DFT results

Task: estimate the LDA result for As2CrSc in R-3m.
Answer: magnetic moment 0.67 μB/atom

Q: What does HSE give for CrN5Ti4 in I4/mmm (remark: not the ground state)?
A: The magnetic moment is 0.23 μB/atom.

Task: estimate the mBEEF result for TiNb2Mn3 in P4/mmm.
Answer: magnetic moment 0.00 μB/atom

Q: What does r²SCAN give for FeNi2 in Cmcm?
A: The magnetic moment is 1.47 μB/atom.
In experiments on FeNi2 (alloy, Fm-3m), the saturation moment per atom is 1.444 μB (2 K, SQUID).

Q: What does r²SCAN give for the (11-20) facet of Co3NiPd in R3m (8.9 Å thick film)?
A: The magnetic moment is 1.34 μB/atom.

Q: What does HSEsol give for the (10-10) surface of Fe3Al2Ge in P63/mmc (8.4 Å film)?
A: The magnetic moment is 1.27 μB/atom.

Task: estimate the HSE result for MnPt2Se6 in C2/m.
Answer: magnetic moment 0.33 μB/atom

Task: estimate the LDA result for the (100) facet of Al2Ga2Mn3 in C2/m (12.1 Å thick film).
Answer: magnetic moment 1.17 μB/atom

Task: estimate the AM05 result for O6Pb2RuSr in P21/c.
Answer: magnetic moment 0.15 μB/atom

Task: estimate the GGA-PBEsol result for CaMo2O6 in C2/m.
Answer: magnetic moment 0.22 μB/atom

Q: What does r²SCAN give for the (11-20) facet of F6KLiRh in P312 (7.8 Å thick film)?
A: The magnetic moment is 0.11 μB/atom.

Q: What does HSE give for Mn2NiRhSe8 in C2/m (remark: not the ground state)?
A: The magnetic moment is 0.46 μB/atom.